First-principles data

Ti3Hf2Zr3Si8 (No. 25) was studied in PET-OMat-S (machine-learned potential) (remark: without LO-TO splitting), where its highest zone-center phonon equals 373 cm⁻¹.
Within PET-OMat-S (machine-learned potential), NiCoCu2In2 (No. 187) (remark: without LO-TO splitting) is found to have a highest zone-center phonon of 223 cm⁻¹.
HfIr3 (Pm-3m) was studied in GGA-PBEsol (remark: without LO-TO splitting), where its highest zone-center phonon equals 179 cm⁻¹.
FeMn3PtNi3 (No. 115) was studied in PET-OMat-S (machine-learned potential) (remark: without LO-TO splitting), where its highest zone-center phonon equals 260 cm⁻¹.
Within r²SCAN, Mg2Pb (Fm-3m) (remark: without LO-TO splitting) is found to have a highest zone-center phonon of 216 cm⁻¹.
Within SevenNet-0 (machine-learned potential), Zn3SSeTe (No. 156) (remark: without LO-TO splitting) is found to have a highest zone-center phonon of 258 cm⁻¹.
Ca2TiSnO6 (No. 123) was studied in GGA-PBE (remark: without LO-TO splitting), where its highest zone-center phonon equals 788 cm⁻¹.
Within RPBE, HfTiO4 (No. 119) (+2% uniaxial strain along [001]) (remark: without LO-TO splitting) is found to have a highest zone-center phonon of 648 cm⁻¹.
Within DFT-LDA, Li2O (No. 224) (remark: without LO-TO splitting) is found to have a highest zone-center phonon of 782 cm⁻¹. In experiments on Li2O (antifluorite, Fm-3m), the highest zone-centre phonon is 520 cm⁻¹ (powder, Raman spectroscopy).
InGaS3 (R3c) (+3% biaxial strain in the (0001) plane, other dimensions held) was studied in r²SCAN (remark: without LO-TO splitting), where its highest zone-center phonon equals 328 cm⁻¹.
Ca2ZrTiO6 (No. 123) was studied in rigid-ion Morse (force field) (remark: without LO-TO splitting), where its highest zone-center phonon equals 1025 cm⁻¹.
Within GGA-PBEsol, β1-PdZn (remark: without LO-TO splitting) is found to have a highest zone-center phonon of 215 cm⁻¹.
Within MACE-MPA-0 (machine-learned potential), LaBiTi2O6 (No. 155) (remark: without LO-TO splitting) is found to have a highest zone-center phonon of 547 cm⁻¹.
Within MACE-MPA-0 (machine-learned potential), Ti3W9Al4 (No. 5) (remark: without LO-TO splitting) is found to have a highest zone-center phonon of 322 cm⁻¹.
WPt (No. 51) was studied in EAM (force field) (remark: without LO-TO splitting), where its highest zone-center phonon equals 150 cm⁻¹.
A two-dimensional structure of HfZrS2Se2 (+1% biaxial strain in its plane) was studied in GGA-PBE (remark: without LO-TO splitting), where its highest zone-center phonon equals 294 cm⁻¹.